Calculated properties

Task: estimate the rigid-ion Morse (force field) result for the (110) surface plane of lithium metagermanate (space group Cmc2$_{1}$) (9.5-Å-thick slab).
Answer: surface energy 0.9 J/m²

Q: What does r²SCAN give for indium(III) nitride?
A: The V/N is 16 A^3/atom.
Experimentally, it has a volume of 15.39 Å³/atom (diffraction).

Task: estimate the SevenNet-0+D3(BJ) (machine-learned potential) result for MgO$_{5}$Zr$_{2}$ (space group Cmcm).
Answer: G$_{H}$ 53.83 GPa and aggregate Young's modulus Y (VRH) 143.3 GPa

Task: estimate the GGA-PBEsol result for the neutral phosphorus vacancy (V$_\text{P}$) (site 1 of 3) in ordered AlP$_{0.75}$As$_{0.25}$ (space group Pm) (32-atom simulation cell, with respect to the elemental phases).
Answer: defect formation enthalpy ΔH$_{f}$ 4.3 eV

Task: estimate the PET-OMat-S (machine-learned potential) result for bismuth at the tungsten position (Bi$_\text{W}$) in Cl$_{6}$KRbW (space group F$\bar{4}$3m) (sublattice concentration 1/4).
Answer: substitution energy -0.9 eV

Task: estimate the MACE-MPA-0 (machine-learned potential) result for the neutral nitrogen vacancy (V$_\text{N}$) (next to 4 Nb and 2 Ti) in N$_{4}$NbTi$_{3}$ (space group P4/mmm) (32-atom simulation cell, with respect to the elemental phases).
Answer: defect formation enthalpy ΔH$_{f}$ 1.2 eV

Task: estimate the GGA-PBEsol result for a (100) film of SnGeSiN4 (about 14 Å thick (on the ordered crystal's own axes), with Pb for the outermost Sn).
Answer: WF 5.3 eV

Task: estimate the r²SCAN result for the (110) surface plane of Ge$_{2}$NiPt (space group Pmc2$_{1}$) (12.4-Å-thick slab) (remark: doubtful: it includes the strain energy of another functional's geometry).
Answer: surface energy 1.1 J/m²